When Ga2TiS5 (Cm) is calculated with r2SCAN+rVV10, the net magnetic moment is 0.00 μB per atom.
When Nb2MoO6 (Pna2_1) is calculated with r2SCAN, the net magnetic moment is 0.00 μB per atom.
When Mn8Cu3Ga5 (P4/mmm) is calculated with r2SCAN, the net magnetic moment is 0.00 μB per atom.
When BaGa2GeTe5 (P2_1) is calculated with r2SCAN, the net magnetic moment is 0.00 μB per atom.
When InNbRuS5 (Pm) is calculated with r2SCAN+rVV10, the net magnetic moment is 0.00 μB per atom.
We ran r2SCAN+U on Mn2WO5 (Pbca) and found that its net magnetic moment is 0.00 μB per atom.
When Cu2FeGaS4 (P2221) is calculated with r2SCAN, the net magnetic moment is 0.00 μB per atom.
We ran r2SCAN on La2NbO5 (P4mm) and found that its net magnetic moment is 0.00 μB per atom.
We ran r2SCAN on Ti3Mn3FePd9 (P-3m1) (remark: the magnetic order is undecided) and found that its net magnetic moment is 0.00 μB per atom.
We ran r2SCAN on BaCa2O3 (Pnma) and found that its net magnetic moment is 0.00 μB per atom.
When In2SnO5 (P63/mmc) is calculated with r2SCAN+rVV10, the net magnetic moment is 0.00 μB per atom.
We ran r2SCAN+rVV10 on IrTaO5 (P4/nmm) and found that its net magnetic moment is 0.00 μB per atom.
We ran r2SCAN+rVV10 on BaPbSn (P2_1/m) and found that its net magnetic moment is 0.00 μB per atom.
When Mn2CoGe (Imm2) is calculated with r2SCAN, the net magnetic moment is 0.00 μB per atom. When Mn2CoGe (F-43m) is measured, the saturation moment per atom is 0.7475 μB (polycrystal, 5 K, SQUID).
We ran r2SCAN+rVV10 on MgV2Se3 (P-6m2) and found that its net magnetic moment is 0.00 μB per atom.
We ran r2SCAN+U on Al3CrO6 (R32) and found that its net magnetic moment is 0.00 μB per atom.
When K4MoO4 (P-421c) is calculated with r2SCAN, the net magnetic moment is 0.00 μB per atom.
When Ge2SiP4 (P-42m) is calculated with r2SCAN+rVV10, the net magnetic moment is 0.00 μB per atom.
When ZnMn3O4 (P-43m) is calculated with r2SCAN+U, the net magnetic moment is 0.00 μB per atom.
We ran r2SCAN+rVV10 on MoO3 (P2_1/c) and found that its net magnetic moment is 0.00 μB per atom.
When SnNbO3F (Cc) is calculated with HSE06, the net magnetic moment is 0.00 μB per atom.
We ran r2SCAN on Pt2MnGa (I4/mmm) and found that its net magnetic moment is 1.09 μB per atom.
When SrCaLu2O5 (Cmcm) is calculated with r2SCAN, the net magnetic moment is 0.00 μB per atom.
When Tc3Mn3Sn2 (Amm2) is calculated with r2SCAN (remark: the magnetic order is undecided), the net magnetic moment is 0.00 μB per atom.